Simulation summary

PET-MAD-S 1.6 (machine-learned potential) predicts that MgIr2Ge2 [Pmmn, No. 59] has a lowest optical phonon frequency at Γ (imaginary shown as negative) of 17.59 cm⁻¹.
HSE gives Sr2Co2In [Immm] (no spin) a cell volume per atom of 23.1 Å³ per atom.
HSE gives CuOF [C2/m, No. 12] a net magnetic moment μ of 0.33 μB/atom.
PET-OMat-S (machine-learned potential) predicts that HfNi3Si4 [Pm, No. 6] (remark: without LO-TO splitting) has a maximum zone-center phonon frequency (no LO-TO splitting) of 422 cm⁻¹.
HSE gives Cd2Hg3ZnS6 [P3m1, No. 156] a cell volume per atom of 24.9 Å³ per atom.
MACE-MPA-0 (machine-learned potential) gives Pt7AuSn [Imm2, No. 44] (remark: without LO-TO splitting) a maximum zone-center phonon frequency (no LO-TO splitting) of 155 cm⁻¹.
rev-vdW-DF2 gives Ta2Se8ICl [P1, No. 1] a cell volume per atom of 25.6 Å³ per atom.
TASK gives NaLiZnO2 [P3m1, No. 156] a hole conductivity effective mass (directional harmonic mean) of 1.409 m_0.
r2SCAN+D3(BJ) predicts that PtNb2S6 [C2/m, No. 12] ((001) in-plane biaxial strain of +2.4%) has a cell parameter a of 12.12 Å, a b-axis lattice constant of 3.350 Å, a lattice constant c of 9.914 Å, a calculated density of 5.286 g/cm³, an average nearest-neighbour interatomic distance of 2.402 Å and a minimum distance from Nb to its nearest neighbors of 2.494 Å.
HSE12s gives Ti2RuNiBi2 [I-42d, No. 122] a computed lowest direct band-gap energy E_dir of 0.628 eV.
GGA-PBEsol gives Li2Nb2SeTe3 [P3m1] (at 4 GPa) a G_Hill of 48.61 GPa, an isotropic Young's modulus in the Voigt–Reuss–Hill (VRH) scheme of 120.9 GPa, an elastic stiffness constant C11 of 150.8 GPa, an elastic stiffness constant C12 of 43.36 GPa and an elastic stiffness constant C13 of 53.26 GPa.
Experiment gives unstrained S (Fddd) a band gap of 2.6 eV (300 K). GW (G0W0 from PBEsol) predicts that cyclohexasulfur (S) ((11-20) in-plane biaxial strain of -1.5%) has a computed band gap of 3.70 eV.
DFT-LDA gives Hf2IrRhCo2Ga2 [P-4m2, No. 115] a power reflection coefficient at 589 nm of 50.16 %, an index of refraction at 589 nm of 4.034, an Im(ñ) at 589 nm of 2.653, an index of refraction at 193 nm of 1.682 and an Im(ñ) at 193 nm of 2.349.
DD-r2SCANH gives C6H4ClNO [P21] a computed lowest direct band-gap energy E_dir of 3.431 eV.
r²SCAN predicts that Mg7Ga [P-6m2, No. 187] (same cell size and shape as Mg7Sn) has a computed band gap of 0.00 eV.
DFT-LDA gives Y4SnTe4 [C2/m, No. 12] a computed band gap of 0.00 eV.
Experiment gives MnO (Fm-3m) a volume of 10.98 Å³/atom (diffraction). r²SCAN gives MnO [Cm, No. 8] a cell volume per atom of 12.9 Å³ per atom.
r²SCAN gives Sc2HfPd [P4/mmm] a calculated density of 7.603 g/cm³, an average nearest-neighbour interatomic distance of 2.923 Å, a cell parameter a of 3.300 Å, a lattice constant c of 7.518 Å and an average distance from the Hf site to its 14 nearest neighbors of 3.287 Å.
DFT-LDA gives C5H3BrN2O2 [P1, No. 1] (pressure: 4 GPa) (remark: doubtful) a hole conductivity effective mass (directional harmonic mean) of 1.296 m_0.
HSE gives Cd4MgHgBe2Te8 [Imm2] a cell parameter a of 8.875 Å, a b-axis lattice constant of 8.942 Å, a lattice constant c of 12.72 Å, a calculated density of 5.638 g/cm³, an average nearest-neighbour interatomic distance of 2.637 Å and a minimum distance from Te to its nearest neighbors of 2.487 Å.
GGA-PBEsol gives Sc3Cd2In [P4/mmm, No. 123] (remark: without LO-TO splitting) a maximum zone-center phonon frequency (no LO-TO splitting) of 201 cm⁻¹.
DFT-LDA predicts that Sn3PbO8 [Pm, No. 6] ((001) in-plane biaxial strain of -1%) has a computed lowest direct band-gap energy E_dir of 0.673 eV.
In experiments on BaMoO4 (I41/a), the volume is 16.67 Å³/atom (298 K, diffraction). r²SCAN gives scheelite-type BaMoO4 a cell volume per atom of 16.7 Å³ per atom.
GGA-PBEsol predicts that TiMnAs [P-62m, No. 189] (120° magnetic order) has a cell volume per atom of 13.5 Å³ per atom.